First-principles data

r²SCAN predicts that monoclinic Ga2InN2As [Cm, No. 8] has an E_form of -0.3 eV/atom.

r²SCAN gives tetragonal Zr2TiHfO8 [I-42m, No. 121] a harmonic average of the effective mass of holes over crystal directions of 1.667 m_0.

PBE0@PBE predicts that K2NaGaAs2 [Ibam] (-3% biaxial strain in the (001) plane) has a theoretical band gap Eg of 2.5 eV.

GGA-PBEsol predicts that tetragonal VTaSe5 [I4mm, No. 107] (at 4 GPa) has a lattice parameter a of 6.585 Å, a c lattice constant of 10.61 Å, a calculated density of 4.526 g cm⁻³, an average nearest-neighbor distance of 2.276 Å, a minimum first-shell distance around V of 2.201 Å and a longest V–neighbour distance in the first coordination sphere of 2.307 Å.

GGA-PBEsol predicts that trigonal InAuBaAs2 [P3m1, No. 156] (+1.5% strain applied along the [0001] axis) has an average Poisson strain of -0.245 %.

HSE06 predicts that BaGaGeH [P3m1] (on the lattice of SrGaGeH) has a theoretical band gap Eg of 0.9 eV.

r²SCAN predicts that monoclinic GaCu2ScO4 [C2/m, No. 12] (remark: doubtful) has a harmonic average of the effective mass of holes over crystal directions of 3.972 m_0.

GGA-PBEsol gives beta-lutetium pyrosilicate a volume per atom of 13 Å^3/atom. Experimentally, it has a volume of 12.51 Å³/atom (293 K, diffraction).

GGA-PBE gives monoclinic Al2CuNi [P2/m, No. 10] (biaxial ε∥ = -1%, (001) plane) a mean density of states in a window of roughly ±0.2 eV centred on EF of 0.354 states/eV per atom and a ⟨vF⟩ of 6.786 10⁵ m/s.

GGA-PBEsol gives Zr2Ti3N5 [R-3m] (at 6 GPa) a lattice parameter a of 3.059 Å, a c lattice constant of 37.40 Å, a calculated density of 6.509 g cm⁻³, an average nearest-neighbor distance of 2.141 Å, a minimum first-shell distance around Ti of 2.118 Å and a longest Ti–neighbour distance in the first coordination sphere of 2.120 Å.

MACE-MPA-0+D3(BJ) (machine-learned potential) predicts that a freestanding sheet of NiIBr (biaxially strained in plane by +1%) has a ΔE vs. the undeformed cell of 1.366 meV per atom and a mean in-plane stress (σxx + σyy)/2 (negative in compression) of 0.513 N/m.

r²SCAN gives InAl3P2As2 [Pmm2] (at 0.5 GPa) a lattice parameter a of 3.996 Å, a b of 4.009 Å, a c lattice constant of 11.35 Å, a calculated density of 3.722 g cm⁻³, an average nearest-neighbor distance of 2.422 Å and a minimum first-shell distance around Al of 2.382 Å.

r²SCAN+rVV10 predicts that tetragonal Ti2PbSrO6 [P4/mmm, No. 123] (biaxial ε∥ = -2%, (001) plane) has a volume per atom of 12 Å^3/atom.

GW (G₀W₀@PBE) gives rhombohedral Al4PAs3 [R3m, No. 160] (biaxial ε∥ = +3%, (0001) plane) (remark: doubtful: the k-mesh, or the interpolation on it, may be too coarse) a theoretical band gap Eg of 1.8 eV.

HSE06@PBE gives orthorhombic ZnSiN2 [Pna21] a theoretical band gap Eg of 4.7 eV.

GGA-PBE gives rhombohedral Ge2SSe [R-3m, No. 166] an E_form of -0.2 eV/atom.